{"formula": "Sr2PtSO6", "sg": "I4/m", "xc": "DFT-PBE", "ΔH_f [eV per atom]": -1.52}
{"formula": "In2GaSb3", "sg": "I-4m2", "xc": "DFT-PBEsol", "C44 [GPa]": 29.01, "Poisson's ratio (Hill)": 0.286, "empirically estimated Vickers hardness [GPa]": 3.405, "longitudinal sound velocity v_l (polycrystalline) [km s⁻¹]": 3.650, "polycrystalline transverse sound velocity [km s⁻¹]": 1.998, "elastic Debye temperature θ_D [K]": 207.7}
{"formula": "Y2Sc2AlInN6", "sg": "P2/m", "case": "biaxially strained by -4.5% in the (001) plane", "xc": "DFT (LDA)", "remark": "doubtful: the gap is so narrow that the bands may be inverted", "directionally averaged hole effective mass (harmonic mean) [m₀]": 0.451}
{"formula": "ordered In0.8Al0.2P", "sg": "Imm2", "case": "at 8 GPa", "xc": "AM05", "directionally averaged hole effective mass (harmonic mean) [m₀]": 0.225}
{"formula": "YNbO4", "sg": "P21", "xc": "DFT-r2SCAN", "average volume per atom [Å3/atom]": 12.0, "experiment": "YNbO4 (C2/c): volume 12.22 Å³/atom (diffraction)"}
{"formula": "Al2SbCl", "sg": "P-6m2", "xc": "rev-vdW-DF2", "ΔH_f [eV per atom]": -0.14}
{"formula": "TiWCP", "sg": "P-6m2", "case": "+1% uniaxial strain along [0001], other dimensions held", "xc": "LAK", "calculated band gap [eV]": 0.00}
{"formula": "CsCl-type TiZn", "case": "biaxially strained by +0.8% in the (001) plane", "xc": "DFT-PBE", "average volume per atom [Å3/atom]": 15.6}
{"formula": "Fe3Co3Ni4", "sg": "P4mm", "xc": "MEAM (force field)", "remark": "without LO-TO splitting", "highest Γ-point phonon frequency [cm-1]": 286}
{"formula": "TaNbCN", "sg": "P3m1", "case": "biaxially strained by -1.2% in the (10-10) plane", "xc": "DFT-PBEsol", "minimum optical phonon frequency ω_min at the Γ point (imaginary modes negative) [cm-1]": 93.38}
{"formula": "SrGaAl2Si", "sg": "P-3m1", "case": "+2% axial strain in the [1-100] direction", "xc": "DFT-r2SCAN", "average volume per atom [Å3/atom]": 23.4}
{"formula": "In2Ga2Se3Te", "sg": "Cm", "xc": "PBE+D3(BJ)", "directionally averaged hole effective mass (harmonic mean) [m₀]": 0.126, "polycrystalline shear modulus in the Voigt-Reuss-Hill approximation [GPa]": 16.07, "Young's modulus (Voigt–Reuss–Hill average) [GPa]": 40.48}
{"formula": "SnGeSSe3", "sg": "P3m1", "case": "-0.8% biaxial strain in the (0001) plane", "xc": "PET-OMat-S+D3(BJ) (machine-learned potential)", "energy relative to the unstrained structure [meV/atom]": 1.346, "mean in-plane normal stress in the tension-positive convention [GPa]": -1.166}
{"formula": "La2Co12As7", "sg": "P-6", "xc": "DFT-PBE", "ΔH_f [eV per atom]": -0.43}
{"formula": "InGa3As3Sb", "sg": "Cm", "case": "+4.5% axial strain in the [001] direction", "xc": "mBJ", "remark": "doubtful: so small a gap may close between the k-points", "calculated band gap [eV]": 0.08}
{"formula": "CsCl-type RhIn", "sg": "Pm-3m", "xc": "DFT-r2SCAN", "density of states N(E) averaged over approximately E_F ± 0.2 eV [states/eV per atom]": 0.521, "Fermi-surface average of v_F [10⁵ m/s]": 3.991}
{"formula": "InGaAlP3", "sg": "Cm", "xc": "DFT-r2SCAN", "minimum optical phonon frequency ω_min at the Γ point (imaginary modes negative) [cm-1]": 85.57}
{"formula": "SnGeO4", "sg": "Pmn21", "xc": "SCAN", "calculated minimum vertical band gap [eV]": 1.591}
{"formula": "MgZnCu", "sg": "Imma", "xc": "DFT (LDA)", "calculated band gap [eV]": 0.00}
{"formula": "Fe2PCl", "case": "2D form, uniaxially strained by +1% along a shortest lattice vector, transverse dimensions unchanged", "xc": "LDA (VWN)", "magnetic moment per atom [μ_B/atom]": 1.03}
{"formula": "η-AuSn4", "sg": "Ccce", "xc": "DFT-PBEsol", "average volume per atom [Å3/atom]": 24.9, "experiment": "AuSn4 (Aea2): volume 24.84 Å³/atom (diffraction)"}
{"formula": "Al3P2As", "sg": "P3m1", "xc": "MS2", "calculated band gap [eV]": 1.70}
{"formula": "GaAl6BP8", "sg": "P-42m", "xc": "DFT-PBE", "conduction-band effective mass [m₀]": 0.23}
{"formula": "LuAl2BO6", "sg": "R32", "xc": "DFT-PBEsol", "conduction-band effective mass [m₀]": 0.43}
{"formula": "A15 Cr3Si", "xc": "LAK", "average volume per atom [Å3/atom]": 11.5, "experiment": "volume 11.81 Å³/atom (diffraction)"}
{"formula": "Li4PCl", "sg": "R-3m", "xc": "DFT-PBEsol", "average volume per atom [Å3/atom]": 17.7}
{"formula": "GeSnO2", "sg": "P4mm", "xc": "r2SCAN+rVV10", "calculated minimum vertical band gap [eV]": 2.200}
{"formula": "ordered Mg0.75Zn0.25O", "sg": "P4/mmm", "case": "ε = -4.5% along [001], all other strain components zero", "xc": "DFT (LDA)", "energy relative to the unstrained structure [meV/atom]": 23.02, "applied uniaxial stress (σ > 0 for tension) [GPa]": -19.22}
{"formula": "ordered RuGe0.75Si0.25", "sg": "R3", "case": "biaxially strained by -0.75% in the (0001) plane", "xc": "DFT-PBEsol", "average volume per atom [Å3/atom]": 13.7}
{"formula": "LuF3", "sg": "P-3m1", "case": "ε = -3.6% along [0001], all other strain components zero", "xc": "SevenNet-0 (machine-learned potential)", "remark": "without LO-TO splitting", "highest Γ-point phonon frequency [cm-1]": 521, "experiment": "unstrained LuF3 (Pnma): highest zone-centre phonon 528 cm⁻¹ (295 K, polarized Raman)"}
{"formula": "HfSn3O8", "sg": "Pm", "xc": "PBE0", "calculated band gap [eV]": 4.49}
{"formula": "BiTaC2", "sg": "P63mc", "case": "at the lattice parameters of BiVC2", "xc": "PBE+D3(BJ)", "calculated minimum vertical band gap [eV]": 0.746}